First-principles data

| Compound | Space group | Case | lab value | Method | Remark | Result |
|---|---|---|---|---|---|---|
| LaCoNb2O7Br | P4/mmm, No. 123 | (001) biaxial strain, ε = +1.5% | - | TASK | - | net magnetic moment μ 0.25 μ_B/atom |
| Cu2FeSiS4 | Pmn21 | spins up-down-up-down | - | PBEsol+U | - | net magnetic moment μ 0.00 μ_B/atom |
| HfMn2AsP | P4/mmm, No. 123 | - | - | MACE-MPA-0 (machine-learned potential) | doubtful: it relaxed to a cell whose proportions differ from the given one's by over 8% | formation energy -0.58 eV/atom |
| In2GeSTe2 | P3m1, No. 156 | - | - | PET-MAD-S 1.6 (machine-learned potential) | - | bulk modulus B 30 GPa |
| Zr5MoCu2 | I4/mmm | on the lattice of Ti5MoCu2 | - | r2SCAN | - | electronic density of states near the Fermi level (within about 0.2 eV) 0.855 states/eV per atom |
| Co5Pt2PdNi2 | P4/mmm, No. 123 | - | - | MACE-MPA-0 (machine-learned potential) | without LO-TO splitting | ω_max(Γ) 229 cm^-1 |
| ZrGe5As8 | I-4 | - | - | revTPSS | - | electronic density of states near the Fermi level (within about 0.4 eV) 0.329 states/eV per atom |
| manganese aluminum boride MAB phase | - | (100) biaxial strain, ε∥ = +2.4%, ε⊥ = 0 | unstrained Mn2AlB2 (Cmmm): band gap 0 eV (metallic, no gap) | HISS | - | computed energy band gap 0.00 eV |
| fergusonite lutetium niobate | C2/c, No. 15 | (001) biaxial strain, ε = +3% | - | HSE06 | - | computed minimum direct band gap 5.510 eV; optical transition energy (median) 9.962 eV |
| RbBrF | I4/mmm | - | - | SevenNet-l3i5 (machine-learned potential) | - | formation energy -1.88 eV/atom |
| lanthanum disilicate | P21, No. 4 | - | - | SevenNet-0 (machine-learned potential) | - | lowest zone-centre optic mode frequency (negative when imaginary) 36.59 cm^-1 |
| Zr2PtPdGa2 | P-6m2, No. 187 | - | - | rSCAN | - | electronic density of states near the Fermi level (within about 0.2 eV) 0.538 states/eV per atom |
| Sn3PtS7Te | R3m, No. 160 | +2% axial strain in the [0001] direction | - | r2SCAN | doubtful | electron band mass 0.54 mₑ |
| Mg2ScBiO6 | R3 | - | - | HSEsol | - | computed energy band gap 3.81 eV |
| Pd7In | I4/mmm | -3% uniaxial strain along [001] | - | GFN1-xTB (tight binding) | - | strain-induced change in total energy 3.010 meV atom⁻¹; longitudinal stress in uniaxial tension (+) or compression (−) -1.489 GPa |
| ordered MgS0.25Te0.75 | P3m1, No. 156 | - | - | WC | - | hole effective mass mh* harmonically averaged over directions 0.510 mₑ |
| rock-salt YSb | Fm-3m | - | bulk modulus 66 GPa (NaCl type) | WC | - | bulk modulus B 66 GPa |
| Ni5Ag3In4 | P3m1, No. 156 | - | - | PBEsol | - | formation energy 0.01 eV/atom |
| TiCu2Al4 | R-3m, No. 166 | - | - | r2SCAN | - | V/N 14.9 Å³ per atom |
| Au12Sn3Sb | Fmm2, No. 42 | - | - | TM | doubtful: it includes the strain energy of another functional's geometry | formation energy -0.05 eV/atom |
| cadmium aluminate | P21/m, No. 11 | (001) biaxial strain, ε = -1% | - | r2SCAN | - | V/N 10.1 Å³ per atom |
| CsMg3ZnPAs2 | Pmm2, No. 25 | - | - | vdW-DF3-opt2 | - | hole effective mass mh* harmonically averaged over directions 0.390 mₑ |
| NdNiBi | F-43m, No. 216 | - | - | PBEsol | - | net magnetic moment μ 1.01 μ_B/atom |
| ScAl2BN4 | R3m, No. 160 | - | - | HSE06 | doubtful | electron band mass 2.71 mₑ |